1. orthorhombic TiGdO3: PBE+U lattice constant a 5.734 Å, cell parameter along the b axis 7.753 Å, cell parameter along the c axis 5.409 Å; vs measured: a = 5.402, b = 5.697, c = 7.68 Å (orthorhombic perovskite (GdFeO3 type), Pbnm setting, on the paper's own axes)
2. In2Li2SSe3 [C2]: MACE-MPA-0 (machine-learned potential) lowest zone-center optical phonon frequency (negative if imaginary) 65.55 cm-1
3. NbHfEuKO6 [F-43m]: SevenNet-0 (machine-learned potential) average volume per atom 13.8 Å3/atom
4. CsCl-type CuSc: r²SCAN average volume per atom 17.0 Å3/atom; vs measured: volume = 17.26 Å³/atom (diffraction)
5. TaHfSi [P3212]: MS2 (remark: doubtful: it includes the strain energy of another functional's geometry) ΔEf -0.24 eV per atom
6. WTa3ZrC5 [Cm], +0.75% biaxial strain in the (010) plane: PBEsol near-Fermi-level density of states (DOS, window half-width ≈ 0.2 eV) 0.327 states/eV per atom, strain energy per atom 2.455 meV/atom, mean in-plane stress (negative in compression) 4.741 GPa
7. Sn3CdO4 [P4mm]: PBE computed min. direct gap 1.235 eV
8. AsSI [Pnma], +2% biaxial strain in the (001) plane: PET-OMat-S+D3(BJ) (machine-learned potential) average volume per atom 27.2 Å3/atom
9. Ni3RuGe2Si2 [Pm]: LDA (VWN) near-Fermi-level density of states (DOS, window half-width ≈ 0.2 eV) 0.256 states/eV per atom
10. ZrSnS4, nanosheet: SCAN (remark: doubtful: it includes the strain energy of another functional's geometry) ΔEf -1.08 eV per atom
11. Mg6S3Se2Te [P3m1]: PBEsol CBM effective mass 0.22 m_e
12. ordered W0.25Mo0.75O3 [Pm]: rVV10 ΔEf -2.13 eV per atom
13. TaTe2 (tantalum ditelluride) [R-3m]: r2SCAN+rVV10 lowest zone-center optical phonon frequency (negative if imaginary) 112.2 cm-1
14. Au2PtNi [P-6m2]: LDA (VWN) net magnetic moment μ 0.09 μB/atom
15. CuPt-ordered Ga0.5Al0.5As [R3m]: PBE (remark: without LO-TO splitting) ω_max(Γ) 348 cm-1
16. InAlPSb [P3m1]: PBEsol lattice constant a 4.247 Å, cell parameter along the c axis 6.967 Å, crystallographic density Dx 4.494 g/cm³, mean nearest-neighbour distance 2.492 Å